{"formula": "CuGe2SnO5", "sg": "P3m1", "xc": "rev-vdW-DF2", "V/N [Å^3/atom]": 14.8}
{"formula": "trigonal CaRe2PAs", "sg": "P3m1, trigonal", "case": "at a pressure of 4 GPa", "xc": "DFT-PBE", "V/N [Å^3/atom]": 18.8}
{"formula": "tetragonal PdHgPb4", "sg": "I422, tetragonal", "case": "+1% axial strain in the [001] direction", "xc": "DFT (r2SCAN)", "D(E) averaged from about 0.2 eV below to about 0.2 eV above EF [states/eV per atom]": 0.394, "total energy per atom referenced to zero strain [meV atom⁻¹]": 0.232, "uniaxial stress (tension positive) [GPa]": 0.373}
{"formula": "trigonal In6N5P", "sg": "P3m1, trigonal", "case": "(0001) biaxial strain, ε = +1.6%", "xc": "DFT-PBEsol", "D(E) averaged from about 0.4 eV below to about 0.4 eV above EF [states/eV per atom]": 0.065, "total energy per atom referenced to zero strain [meV atom⁻¹]": 5.293, "direction-averaged in-plane stress σip (positive for tension) [GPa]": 3.208}
{"formula": "tetragonal Fe", "sg": "I4/mmm, tetragonal", "experiment": "Fe (Im-3m): density 7.86 g/cm³ (pure)", "xc": "DFT-PBE", "lattice constant a [Å]": 2.421, "unit-cell edge length c [Å]": 3.683, "ρ [g/cm^3]": 8.594, "mean nearest-neighbour distance [Å]": 2.421, "minimum first-shell distance around Fe [Å]": 2.421, "maximum distance from Fe to its first-shell neighbors [Å]": 2.514}
{"formula": "3C-SiC", "case": "-1% axial strain in the [001] direction", "experiment": "unstrained SiC (F-43m): volume 10.35 Å³/atom (diffraction)", "xc": "SCAN", "V/N [Å^3/atom]": 10.2}
{"formula": "monoclinic SnPtS2Se2", "sg": "Pm, monoclinic", "xc": "PET-OMat-S+D3(BJ) (machine-learned potential)", "V/N [Å^3/atom]": 21.1}
{"formula": "orthorhombic Y2CoZn4Pb4", "sg": "Pmm2, orthorhombic", "xc": "DFT-PBE", "lattice constant a [Å]": 4.438, "b lattice parameter [Å]": 4.552, "unit-cell edge length c [Å]": 12.20, "ρ [g/cm^3]": 8.942, "mean nearest-neighbour distance [Å]": 2.890}
{"formula": "monoclinic Zn2SnGeN4", "sg": "Pc, monoclinic", "case": "+1.5% axial strain in the [001] direction", "xc": "DFT-PBE", "remark": "doubtful: the differences between the cells may be largely numerical noise or rounding", "hole effective mass mh* harmonically averaged over directions [mₑ]": 0.267}
{"formula": "W2S3Se", "sg": "P3m1", "case": "+1% biaxial strain in the (0001) plane", "xc": "PBE+D3(BJ)", "total energy per atom referenced to zero strain [meV atom⁻¹]": 3.129, "direction-averaged in-plane stress σip (positive for tension) [GPa]": 2.736}
{"formula": "hexagonal ordered MnSe0.5Te0.5", "sg": "P-6m2, hexagonal", "case": "(11-20) biaxial strain, ε = +1%", "xc": "DFT-PBE", "V/N [Å^3/atom]": 21.3}
{"formula": "rhombohedral GaBNAs", "sg": "R3m, rhombohedral", "case": "at a pressure of 2 GPa", "xc": "DFT (r2SCAN)", "computed band-gap energy [eV]": 0.00}
{"formula": "monoclinic In3GaP2As2", "sg": "Cm, monoclinic", "case": "(010) biaxial strain, ε = +0.8%", "xc": "MACE-MPA-0 (machine-learned potential)", "total energy per atom referenced to zero strain [meV atom⁻¹]": 1.200, "direction-averaged in-plane stress σip (positive for tension) [GPa]": 0.898}
{"formula": "RbYS2", "sg": "R-3m", "case": "+2% biaxial strain in the (11-20) plane", "xc": "DFT-PBEsol", "remark": "without LO-TO splitting", "top zone-centre optical mode [cm^-1]": 263}
{"formula": "hexagonal Pd6GeSi2", "sg": "P-6, hexagonal", "case": "+2% axial strain in the [0001] direction", "xc": "SCAN", "V/N [Å^3/atom]": 14.3}
{"formula": "hcp Ru", "sg": "P63/mmc", "xc": "DFT (r2SCAN)", "D(E) averaged from about 0.2 eV below to about 0.2 eV above EF [states/eV per atom]": 0.800, "average electron speed at the Fermi level [10⁵ m/s]": 6.645}
{"formula": "hexagonal Ba3SrNb2O9", "sg": "P63/mmc, hexagonal", "case": "(0001) biaxial strain, ε = -0.75%", "xc": "HSE06@PBE", "computed Eg (direct) [eV]": 5.364}
{"formula": "rhombohedral PbSn", "sg": "R-3m, rhombohedral", "case": "(10-10) biaxial strain, ε = +1.5%", "xc": "MACE-MPA-0 (machine-learned potential)", "remark": "without LO-TO splitting", "top zone-centre optical mode [cm^-1]": 71}
{"formula": "HfTiZr2O8", "sg": "I-42m", "case": "+2.25% biaxial strain in the (001) plane, other dimensions held", "xc": "DFT-PBEsol", "total energy per atom referenced to zero strain [meV atom⁻¹]": 18.63, "direction-averaged in-plane stress σip (positive for tension) [GPa]": 11.67}
{"formula": "Cd3Hg3S3TeSe2", "sg": "P31m", "xc": "hybrid DFT (HSE06)", "computed band-gap energy [eV]": 0.60}
{"formula": "Si2GeSn", "sg": "R3m", "case": "-1% uniaxial strain along [11-20]", "xc": "DFT-PBE", "D(E) averaged from about 0.2 eV below to about 0.2 eV above EF [states/eV per atom]": 0.065, "total energy per atom referenced to zero strain [meV atom⁻¹]": 0.824, "uniaxial stress (tension positive) [GPa]": -0.973}
{"formula": "Sc2V3Sn", "sg": "P63/mmc", "xc": "DFT-PBE", "ΔEf [eV/atom]": -0.10}
{"formula": "MnNi", "sg": "R-3m", "xc": "DFT (LDA)", "remark": "doubtful", "D(E) averaged from about 0.2 eV below to about 0.2 eV above EF [states/eV per atom]": 1.570, "average electron speed at the Fermi level [10⁵ m/s]": 2.896}
{"formula": "tetragonal Cd2ZnTe3", "sg": "I-4m2, tetragonal", "xc": "DFT (r2SCAN)", "computed band-gap energy [eV]": 1.29}